Calculations on AlY2Si2 (C2/m) with r²SCAN+SOC yield a DOS near E_F (about ±0.4 eV) of 0.395 states/eV per atom.
Calculations on a (100)-oriented cobalt monoboride surface (Pnma) (slab thickness = 5.2 Å) with PBE yield an avg. NN distance r_NN of 1.901 Å, a vertical distance between the film's topmost and bottommost nuclei of 4.055 Å and a shortest interatomic distance of 1.803 Å.
Calculations on Ti substituting for Ga (site 1 of 2) in Ga2AlInO6 (R3) (1 in 8) with PBE (remark: doubtful: the moment doesn't fit the electron count, so bands are partly filled on this k-mesh) yield a M_tot per cell of 0.507 Bohr magnetons and a highest spin magnetic moment among all atomic sites of 0.477 Bohr magnetons.
With PBEsol, we obtain for GeSi2C2 (R3m) a cell length a of 3.206 Å and a unit-cell parameter c of 41.68 Å.
With PBE, we obtain for a (111)-oriented bcc iron surface (slab thickness = 7.4 Å) a work function Φ of 3.89 eV. As measured, it has a work function of 4.81 eV ((111) face).
With PBEsol, we obtain for a (110)-oriented AlRu2Ti surface (P4/mmm) (slab thickness = 4.3 Å) an avg. NN distance r_NN of 2.517 Å, a vertical distance between the film's topmost and bottommost nuclei of 2.290 Å and a shortest interatomic distance of 2.497 Å.
With PBE+rVV10L, we obtain for a (110)-oriented SrBaO2 surface (P4/mmm) (slab thickness = 5.4 Å) an ionization potential (IP) of 2.90 eV.
With PBE, we obtain for In4Ga2As3Sb3 (Cm) a mean atomic volume of 30.7 A^3/atom.